Computed values

Q: What does r²SCAN+D3(BJ) give for YbSi [Cmcm, No. 63] (+0.8% strain applied along the [100] axis)?
A: The average volume per atom is 23 A^3/atom.

Task: estimate the PET-OMat-S (machine-learned potential) result for In2GaAs2P5 [R3m].
Answer: average volume per atom 24 A^3/atom

Task: estimate the SevenNet-l3i5 (machine-learned potential) result for Ni2TmB2C [I4/mmm, No. 139].
Answer: average volume per atom 11 A^3/atom

Q: What does DFT (PBEsol) give for WTa [Cmmm, No. 65]?
A: The average volume per atom is 17 A^3/atom.

Q: What does GFN1-xTB (tight binding) give for Al3PAs2 [P3m1, No. 156]?
A: The average volume per atom is 22 A^3/atom.

Task: estimate the PET-OMat-S (machine-learned potential) result for ScLuLa2O6 [Pm, No. 6].
Answer: average volume per atom 17 A^3/atom

Task: estimate the DFT-LDA result for GeGaSbTe4 [I-4m2, No. 119].
Answer: average volume per atom 29 A^3/atom

Task: estimate the PET-MAD-S 1.6 (machine-learned potential) result for NbHfN2 [C2/m, No. 12].
Answer: average volume per atom 11 A^3/atom

Task: estimate the DFT (PBEsol) result for BiOF [R-3m, No. 166].
Answer: average volume per atom 15 A^3/atom
As measured, BiOF (P4/nmm) has a volume of 14.57 Å³/atom (diffraction).

Q: What does AM05 give for Li2HfMoO6 [R3] (+1.6% biaxial strain in the (0001) plane)?
A: The average volume per atom is 12 A^3/atom.

Q: What does GFN1-xTB (tight binding) give for SnSi2N4 [P21/m] (remark: doubtful: this method may have relaxed the cell to another structure than the given one)?
A: The average volume per atom is 12 A^3/atom.

Task: estimate the DFT (PBEsol) result for Al6V3Hf3C10 [P-3m1, No. 164] (-2.25% biaxial strain parallel to (0001)).
Answer: average volume per atom 10 A^3/atom

Q: What does PBE+D3(BJ) give for Sn5Zn3O8 [P4mm, No. 99]?
A: The average volume per atom is 17 A^3/atom.

Q: What does DFT-LDA give for moissanite-6H (SiC)?
A: The average volume per atom is 10 A^3/atom.
In the lab, SiC (P63mc) shows a volume of 10.36 Å³/atom (6-layer polytype, diffraction).

Task: estimate the rSCAN result for In4AuCo [R-3m, No. 166] (+2.4% biaxial strain parallel to (10-10)).
Answer: average volume per atom 22 A^3/atom

Q: What does vdW-DF-cx give for AgLi4I5 [I4/mmm, No. 139]?
A: The average volume per atom is 27 A^3/atom.

Q: What does DFT (PBEsol) give for Ni3Pd [Cmmm, No. 65]?
A: The average volume per atom is 12 A^3/atom.

Q: What does r2SCAN meta-GGA give for AlGaIn3N5 [R3m, No. 160]?
A: The average volume per atom is 14 A^3/atom.

Q: What does r2SCAN meta-GGA give for NaLiGa2Se4 [C2221]?
A: The average volume per atom is 26 A^3/atom.

Q: What does DFT (PBE) give for Mn5Co9 [P3m1, No. 156] (remark: doubtful)?
A: The average volume per atom is 11 A^3/atom.

Q: What does DFT (PBEsol) give for Al2GaAsSb2 [Imm2, No. 44] (pressure: 1.5 GPa)?
A: The average volume per atom is 26 A^3/atom.

Q: What does Stillinger-Weber (force field) give for Zn2Cd2S3Se [R3m, No. 160]?
A: The average volume per atom is 23 A^3/atom.

Task: estimate the SevenNet-l3i5 (machine-learned potential) result for Co2PtNiP2 [P-62m].
Answer: average volume per atom 12 A^3/atom

Q: What does DFT (PBE) give for CuSc2KO4 [C2/m, No. 12] (pressure: 4 GPa)?
A: The average volume per atom is 13 A^3/atom.

Q: What does DFT (PBE) give for Al8Cu6IrRu [Cmmm, No. 65] (+0.5% strain applied along the [100] axis)?
A: The average volume per atom is 13 A^3/atom.

Q: What does MACE-MPA-0 (machine-learned potential) give for Al7Co3Ti6 [Pmm2, No. 25]?
A: The average volume per atom is 15 A^3/atom.

Task: estimate the DFT (PBE) result for TaRuCoAl [P4mm].
Answer: average volume per atom 14 A^3/atom

Task: estimate the PBE+U result for MnZnCsF6 [Imma, No. 74].
Answer: average volume per atom 17 A^3/atom

Q: What does PET-OMat-S (machine-learned potential) give for Pb2LiCsCl6 [P4/mmm, No. 123] (pressure: 1.5 GPa)?
A: The average volume per atom is 35 A^3/atom.

Task: estimate the PET-OMat-S (machine-learned potential) result for Si2CrMo2N5 [R3m] (remark: not the ground state).
Answer: average volume per atom 9 A^3/atom

Task: estimate the r2SCAN meta-GGA result for LiYOSe [P3m1, No. 156].
Answer: average volume per atom 19 A^3/atom

Task: estimate the DFT (PBE) result for InGa2AlO6 [Cm] (-3% uniaxial strain along [100]).
Answer: average volume per atom 11 A^3/atom